{"formula": "Al", "observed": "bulk modulus = 72.2 GPa (300 K)", "xc": "PET-MAD-S 1.6 (machine-learned potential)", "bulk modulus [GPa]": 83}
{"formula": "C4H6Se4", "sg": "P21/c", "case": "on the lattice of C4H6S4", "xc": "HSE06+D3(BJ)", "calculated direct band gap [eV]": 1.194}
{"formula": "RhAuSe2", "sg": "P6_3/mmc", "xc": "r²SCANh", "calculated VBM–CBM gap [eV]": 0.88}
{"formula": "Hg2Mn4S5Se", "sg": "P3m1", "xc": "HSEsol", "total magnetic moment per atom [μB per atom]": 1.67}
{"formula": "SnBa4Br10", "sg": "I4/m", "xc": "DFT (PBEsol)", "cell volume per atom [Å3/atom]": 35.6}
{"formula": "Zn3SrBa3F14", "sg": "P31m", "xc": "r2SCAN meta-GGA", "m_e* [m0]": 0.58}
{"formula": "InAgAu4", "sg": "Cmmm", "xc": "DFT (PBEsol)", "density of electronic states g(E) within roughly 0.2 eV on either side of the Fermi level [states/eV per atom]": 0.282}
{"formula": "NiFe5Mn2", "sg": "P4mm", "xc": "MACE-MPA-0 (machine-learned potential)", "elastic stiffness coefficient c44 [GPa]": 116.8, "ν_H": 0.282, "isotropic aggregate V_P [km s⁻¹]": 5.252, "aggregate shear-wave velocity V_S [km s⁻¹]": 2.896, "Debye temperature derived from elastic moduli [K]": 422.8}
{"formula": "Cd5Zn2Se2Te5", "sg": "R3m", "xc": "Stillinger-Weber (force field)", "elastic stiffness coefficient c44 [GPa]": 20.31, "ν_H": 0.301, "isotropic aggregate V_P [km s⁻¹]": 3.691, "aggregate shear-wave velocity V_S [km s⁻¹]": 1.969, "Debye temperature derived from elastic moduli [K]": 209.8}
{"formula": "AgCo", "sg": "R-3m", "case": "ε_biax = +1.6% in the (0001) plane, all other strains zero", "xc": "DFT (PBEsol)", "strain energy E_s [meV per atom]": 8.293, "mean biaxial stress (tension positive) [GPa]": 5.877}
{"formula": "SnIn6Ag", "sg": "P4/mmm", "xc": "DFT (PBEsol)", "density of electronic states g(E) within roughly 0.2 eV on either side of the Fermi level [states/eV per atom]": 0.420}
{"formula": "Fe7Pt2Co5", "sg": "P4/mmm", "xc": "DFT (PBEsol)", "E_form [eV/atom]": -0.05}
{"formula": "ferroelectric TaLiO3", "sg": "R3c", "observed": "volume = 10.56 Å³/atom (diffraction)", "xc": "HSE06 hybrid DFT", "cell volume per atom [Å3/atom]": 10.5}
{"formula": "FeN", "sg": "I4/mmm", "xc": "r²SCAN+SOC", "density of electronic states g(E) within roughly 0.4 eV on either side of the Fermi level [states/eV per atom]": 0.825, "largest atomic spin magnetic moment [μ_B]": 2.865, "highest atom-resolved orbital moment m_L in absolute value [μ_B]": 0.039}
{"formula": "Sc2AuAl4Ge2", "sg": "I4/mmm", "xc": "DFT (PBEsol)", "E_form [eV/atom]": -0.46}
{"formula": "Ga2InAlCu2Ag2Se4Te4", "sg": "C2", "case": "-1% biaxial strain parallel to (100)", "xc": "r2SCAN meta-GGA", "cell volume per atom [Å3/atom]": 26.5}
{"formula": "Al10Pt2WMoNb2", "sg": "Fmm2", "xc": "DFT (PBEsol)", "calculated VBM–CBM gap [eV]": 0.00}
{"formula": "Mn2Sc2CSi2", "sg": "C2/m", "case": "FM ordering", "xc": "r2SCAN meta-GGA", "cell volume per atom [Å3/atom]": 14.1}
{"formula": "SbS", "sg": "C2/c", "case": "3 GPa", "xc": "r²SCAN+D3(BJ)", "cell volume per atom [Å3/atom]": 24.6}
{"formula": "Y2Ag2MgGa2", "sg": "P1", "case": "P1 order", "xc": "DFT-LDA", "remark": "doubtful: it includes the strain energy of another functional's geometry", "energy relative to the ordered C2/m structure [meV per atom]": 40.21}
{"formula": "YAgCuZn", "sg": "F-43m", "xc": "HSE06 hybrid DFT", "calculated VBM–CBM gap [eV]": 0.00}
{"formula": "NaS", "sg": "Cmce", "xc": "PBE0", "calculated VBM–CBM gap [eV]": 3.67}
{"formula": "Zn2BaAs2", "sg": "P-3m1", "xc": "DFT (PBEsol)", "bulk modulus [GPa]": 58}
{"formula": "CoFeTi2Sb2", "sg": "R3m", "xc": "r2SCAN meta-GGA", "remark": "doubtful", "cell volume per atom [Å3/atom]": 17.3}
{"formula": "C13H10N4O5", "sg": "C2", "case": "at 2 GPa", "xc": "r²SCAN+D3(BJ)", "remark": "doubtful", "hole effective mass (harmonic mean over directions) [m0]": 2.600}
{"formula": "SiGe", "sg": "P-4m2", "observed": "Si0.5Ge0.5 (alloy, amorphous): optical gap = 1.43 eV (film, hydrogenated a-Si,Ge:H, about 50 at.% Ge, magnetron sputtered, Tauc plot)", "xc": "WC", "calculated VBM–CBM gap [eV]": 0.30}
{"formula": "InP", "sg": "P6_3/mmc", "observed": "InP (F-43m): Debye temperature = 321 K; InP (zincblende, F-43m): Poisson's ratio = 0.37 (single crystal, 300 K, stress and strain within (111) plane, derived from measured elastic constants, ultrasound velocity), longitudinal speed of sound = 5.13 km/s (300 K), transverse speed of sound = 3.1 km/s (300 K)", "xc": "SevenNet-l3i5 (machine-learned potential)", "elastic stiffness coefficient c44 [GPa]": 7.77, "ν_H": 0.405, "isotropic aggregate V_P [km s⁻¹]": 3.929, "aggregate shear-wave velocity V_S [km s⁻¹]": 1.570, "Debye temperature derived from elastic moduli [K]": 189.7}
{"formula": "SnMg2Te4", "sg": "I-42m", "xc": "SevenNet-l3i5+D3(BJ) (machine-learned potential)", "remark": "doubtful: it relaxed to a cell whose proportions differ from the given one's by over 8%", "E_form [eV/atom]": -0.48}
{"formula": "NaC", "sg": "Immm", "observed": "Na2C2 (I41/acd): formation enthalpy = 4.1 kcal/mol", "xc": "DFT-LDA", "E_form [eV/atom]": 0.36}
{"formula": "InAu5", "sg": "P4/mmm", "xc": "r²SCAN+rVV10", "density of electronic states g(E) within roughly 0.2 eV on either side of the Fermi level [states/eV per atom]": 0.331}
{"formula": "Hg2SiTe4", "sg": "I-42m", "xc": "r2SCAN meta-GGA", "elastic stiffness coefficient c33 [GPa]": 34.54, "elastic stiffness coefficient c44 [GPa]": 19.64, "ν_H": 0.287, "isotropic aggregate V_P [km s⁻¹]": 2.582, "aggregate shear-wave velocity V_S [km s⁻¹]": 1.412, "Debye temperature derived from elastic moduli [K]": 143.7}
{"formula": "Mn5ZnGa4", "sg": "P4/mmm", "case": "+2.4% biaxial strain in the (001) plane", "xc": "SevenNet-0 (machine-learned potential)", "cell volume per atom [Å3/atom]": 13.6}